Calculations on LaTaP2 in R-3m, #166 with DFT-r2SCAN (remark: without LO-TO splitting) yield a highest zone-center phonon of 358 cm-1.
With DFT-PBEsol, we obtain for Rb3NbO8 in I-42m, #121 (on the lattice of K3NbO8) (remark: without LO-TO splitting) a highest zone-center phonon of 921 cm-1. Experimentally, unstrained Rb3NbO8 (I-42m) has a highest zone-centre phonon of 838 cm⁻¹ (powder, Raman).
With MACE-MPA-0 (machine-learned potential), we obtain for MnPtCoGe in F-43m, #216 (remark: without LO-TO splitting) a highest zone-center phonon of 212 cm-1.
Calculations on TaCu2 in Immm with DFT-PBEsol (remark: without LO-TO splitting) yield a highest zone-center phonon of 214 cm-1.
With PET-OMat-S (machine-learned potential), we obtain for BaPt2P in I4_1/amd, #141 (remark: without LO-TO splitting) a highest zone-center phonon of 463 cm-1.
With DFT-PBEsol, we obtain for antiperovskite Cu4N (remark: without LO-TO splitting) a highest zone-center phonon of 623 cm-1.
With SevenNet-l3i5 (machine-learned potential), we obtain for a two-dimensional structure of TiSSe (+1% uniaxial strain in its plane, at right angles to a shortest lattice vector) (remark: without LO-TO splitting) a highest zone-center phonon of 352 cm-1.
With SevenNet-l3i5 (machine-learned potential), we obtain for GaBP2 in P3m1, #156 (remark: without LO-TO splitting) a highest zone-center phonon of 771 cm-1.